HSE03 run on Sr2Ag2Pd2ZnGe3 (space group P2), 2 + 2 superlattice finished: average DOS within approximately ±0.4 eV of the Fermi level = 0.388 states/eV per atom
r²SCAN run on PtRuV2 (space group Pmmm), 1/1 superlattice finished: average DOS within approximately ±0.4 eV of the Fermi level = 1.115 states/eV per atom
PBEsol run on NbTaTi2 (space group Pmm2), 1/1 superlattice finished: average DOS within approximately ±0.4 eV of the Fermi level = 1.498 states/eV per atom, maximum phonon frequency at Γ (simulation cell) = 234.3 cm⁻¹
r²SCAN run on Ag2BiPSr2 (space group P3m1) finished: average DOS within approximately ±0.4 eV of the Fermi level = 0.079 states/eV per atom
r²SCAN run on Au2Cd2Cu2Pd (space group Pmm2), 1/1 superlattice finished: average DOS within approximately ±0.4 eV of the Fermi level = 0.298 states/eV per atom
HSE06 run on HfZrNi2Au2Si4 (space group P-4m2), 1 + 1 superlattice finished: average DOS within approximately ±0.4 eV of the Fermi level = 0.264 states/eV per atom
TM run on YZrCoNiAl (space group Pmm2), 1 + 1 superlattice finished: average DOS within approximately ±0.4 eV of the Fermi level = 0.939 states/eV per atom
PBEsol run on Nb2NiRu (space group Pmmm), 3 + 3 superlattice finished: average DOS within approximately ±0.4 eV of the Fermi level = 0.998 states/eV per atom
LDA (VWN) run on PtRhV10 (space group Pmmm), 1/1 superlattice finished: average DOS within approximately ±0.4 eV of the Fermi level = 0.882 states/eV per atom
v2-sregTM run on CoGe2Ir2PdSi2 (space group Pm), 1/1 superlattice finished: average DOS within approximately ±0.4 eV of the Fermi level = 0.323 states/eV per atom
PBEsol run on GaTi2Zn3 (space group R-3m) finished: average DOS within approximately ±0.4 eV of the Fermi level = 0.930 states/eV per atom, largest atomic spin magnetic moment = 0.000 Bohr magnetons
PBEsol run on TaRuGe (space group Pnma) finished: average DOS within approximately ±0.4 eV of the Fermi level = 0.610 states/eV per atom
r²SCAN run on Bi2Sc3Te (space group P-3m1) finished: average DOS within approximately ±0.4 eV of the Fermi level = 0.467 states/eV per atom
r2SCAN+SOC run on Ge3Si3Y2 (space group Amm2), 1/1 superlattice finished: average DOS within approximately ±0.4 eV of the Fermi level = 0.308 states/eV per atom
LDA run on Al5Ir (space group P4/mmm) finished: average DOS within approximately ±0.4 eV of the Fermi level = 0.342 states/eV per atom
LDA run on CCrHfN (space group Pmma), 2/2 superlattice finished: average DOS within approximately ±0.4 eV of the Fermi level = 0.561 states/eV per atom, degree of spin polarisation around EF = 27.32 %, largest atomic spin magnetic moment = 2.051 Bohr magnetons
HSE06 run on Ag4GaIn (space group C2/m), 2/2 superlattice (remark: doubtful: the k-mesh, or the interpolation on it, may be too coarse) finished: average DOS within approximately ±0.4 eV of the Fermi level = 0.254 states/eV per atom
r2SCAN+SOC run on CHf2Se (space group R3m) finished: average DOS within approximately ±0.4 eV of the Fermi level = 0.136 states/eV per atom
SCAN run on B2Ir2Sr (space group Fddd) finished: average DOS within approximately ±0.4 eV of the Fermi level = 0.183 states/eV per atom
HSE06 run on Ca2HfSb4Ti (space group P2/m), 1/1 superlattice finished: average DOS within approximately ±0.4 eV of the Fermi level = 0.199 states/eV per atom
r²SCAN run on D022 tantalum trialuminide (space group I4/mmm) finished: average DOS within approximately ±0.4 eV of the Fermi level = 0.166 states/eV per atom
r²SCAN run on ScHfRuCo (space group P4mm) finished: average DOS within approximately ±0.4 eV of the Fermi level = 0.356 states/eV per atom, degree of spin polarisation around EF = 26.19 %, largest atomic spin magnetic moment = 1.173 Bohr magnetons
LDA run on AsBiCs3K2Rb (space group P3m1), 1/1 superlattice finished: average DOS within approximately ±0.4 eV of the Fermi level = 0.799 states/eV per atom
LAK run on Ag5Pd5Sn2 (space group Pmmm), 1/1 superlattice finished: average DOS within approximately ±0.4 eV of the Fermi level = 0.323 states/eV per atom
HSE06 run on BaAg2 (space group P6/mmm) finished: average DOS within approximately ±0.4 eV of the Fermi level = 0.349 states/eV per atom
rSCAN run on S2TiZr (space group Pmma), 1/1 superlattice finished: average DOS within approximately ±0.4 eV of the Fermi level = 0.512 states/eV per atom
r²SCAN run on CoGeMn (space group P63/mmc) finished: average DOS within approximately ±0.4 eV of the Fermi level = 0.455 states/eV per atom, degree of spin polarisation around EF = -9.09 %, largest atomic spin magnetic moment = 3.596 Bohr magnetons [experimental value: ordered moment 2.4 μB (hexagonal Ni2In-type, for Mn, NMR)]
PBEsol run on L12 PbPd3 finished: average DOS within approximately ±0.4 eV of the Fermi level = 0.459 states/eV per atom
r²SCAN run on BaPbTi2S6 (space group P4/mmm), 2 + 2 superlattice finished: average DOS within approximately ±0.4 eV of the Fermi level = 0.223 states/eV per atom
mBEEF run on Ag2Ga (space group Cmcm) finished: average DOS within approximately ±0.4 eV of the Fermi level = 0.271 states/eV per atom
HSE06 run on Ir2PbSn (space group P-6m2) finished: average DOS within approximately ±0.4 eV of the Fermi level = 0.320 states/eV per atom
rSCAN run on Bi2Se3Sn2Te3 (space group P-1), 2/2 superlattice finished: average DOS within approximately ±0.4 eV of the Fermi level = 0.360 states/eV per atom